formula; space group; case; theory; remark; result; measured
Hg2CdSTe2; Imm2; -; PBE; -; volume 33.2 Å³ per atom; -
rhombohedral ZnMgGe2O6; R3, No. 146; biaxially strained by +4.5% in the (0001) plane; PW91; -; theoretical band gap 2.16 eV; -
NiAs-type AlP; P6_3/mmc, No. 194; under 2 GPa pressure, NiAs-type starting geometry; r²SCAN+rVV10; -; volume 15.6 Å³ per atom; -
orthorhombic GaSb3SeTe5; Imm2, No. 44; uniaxially strained by +2% along [010]; PBEsol; -; "longest distance from Ga to its first shell of neighbours 3.125 Å; mean transverse strain -0.381 %"; -
tetragonal TaYBa2O6; P4/mmm, No. 123; uniaxially strained by -1% along [110]; PBEsol; -; volume 14.9 Å³ per atom; -
Ba4Zr3SnO12; P4/mmm; +2% biaxial strain in the (001) plane; vdW-DF-cx; -; mean electron mass 0.58 electron masses; -
WC-type MoP; -; biaxially strained by -1.2% in the (0001) plane; SevenNet-l3i5 (machine-learned potential); without LO-TO splitting; top optical phonon 371 cm⁻¹; unstrained MoP (P-6m2): highest zone-centre phonon = 409 cm⁻¹ (single crystal, Raman at room temperature)
monoclinic Zn2Hg4Se3Te3; Pm, No. 6; -; Stillinger-Weber (force field); -; bulk modulus 51 GPa; -
Pb2STe; Pmmn; -; PBEsol; doubtful: the gap is so narrow that the bands may be inverted; hole mass (harmonic mean over directions) 0.115 m_e; -
trigonal Bi3AlIn2; P3m1, No. 156; -; LDA; -; "density of states within about 0.2 eV of the Fermi level 0.047 states/eV per atom; shear modulus (Hill average) 19.37 GPa; Young's modulus (Hill average) 50.34 GPa; elastic constant C11 70.81 GPa; elastic constant C12 29.29 GPa; elastic constant C13 25.22 GPa"; -
Ge; -; -; PBE; -; "mean distance to the nearest neighbour 2.494 Å; lattice constant a 5.758 Å; mean distance from the Ge site to its 4 nearest neighbours 2.494 Å"; a = 5.66 Å (298 K)
hexagonal CuTi; P-6m2, No. 187; external pressure of 3 GPa; r2SCAN; -; volume 13.9 Å³ per atom; CuTi (P4/mmm) at ambient pressure: volume = 14.08 Å³/atom (diffraction)
hexagonal CdS; P6_3/mmc, No. 194; -; LDA; -; lowest optical phonon at the zone centre (negative if imaginary) 60.00 cm⁻¹; -
monoclinic Hg2SO4; P2/c, No. 13; biaxially strained by -3% in the (001) plane; vdW-DF2; -; volume 17.7 Å³ per atom; unstrained Hg2SO4 (P2/c): volume = 16.59 Å³/atom (295 K, diffraction)
rhombohedral Cd5SeTe4; R3m, No. 160; -; Stillinger-Weber (force field); -; bulk modulus 45 GPa; -
rhombohedral NiIrRu2Si8; R3m, No. 160; external pressure of 10 GPa; PET-OMAD-S (machine-learned potential); -; volume 13.7 Å³ per atom; -
HfSSe; -; ultrathin sheet; PBEsol; -; electron affinity 5.06 eV; -
B1 CaS; -; uniaxial strain ∥ [001]: +2%, transverse dimensions constant; PBE; without LO-TO splitting; top optical phonon 217 cm⁻¹; unstrained CaS (Fm-3m): highest zone-centre phonon = 229 cm⁻¹ (single crystal, infrared reflection)
tetragonal NiCo4Hf5; P4/mmm, No. 123; biaxially strained by +2% in the (001) plane; PBEsol; -; "density of states within about 0.2 eV of the Fermi level 1.002 states/eV per atom; largest spin moment on one atom 0.000 μB; mean in-plane stress, positive in tension 5.283 GPa"; -
rhombohedral AlFeBi2O6; R3, No. 146; biaxially strained by -2% in the (0001) plane; PBE+U; not the ground state; net moment 0.50 μB per atom; -
trigonal Al2ScN3; P3m1, No. 156; biaxially strained by +2% in the (0001) plane; AM05; -; volume 12.1 Å³ per atom; -
hexagonal MoW4N5; P-6m2, No. 187; biaxially strained by -2% in the (0001) plane; SevenNet-0 (machine-learned potential); -; "energy relative to the unstrained cell 21.58 meV/atom; mean in-plane stress, positive in tension -17.50 GPa"; -
W2Ta2Si3Ge; Pmm2; -; MS2; -; density of states within about 0.2 eV of the Fermi level 0.522 states/eV per atom; -
tetragonal CuNaB2Te4; I422, No. 97; -; vdW-DF; doubtful; density of states within about 0.2 eV of the Fermi level 0.091 states/eV per atom; -